DFT results

## Li2Sn5 in P4/mbm, No. 127
r2SCAN+rVV10 results
volume: 23.1 Å³/atom
measured: volume 23.56 Å³/atom (diffraction)